FeO in P42/mmc was studied in MACE-MPA-0 (machine-learned potential) (remark: not the ground state; doubtful: it relaxed to a cell whose proportions differ from the given one's by over 8%), where its atomic volume equals 13.3 Å³/atom. Experiment gives FeO (R-3m) a volume of 10.07 Å³/atom (8 K, diffraction).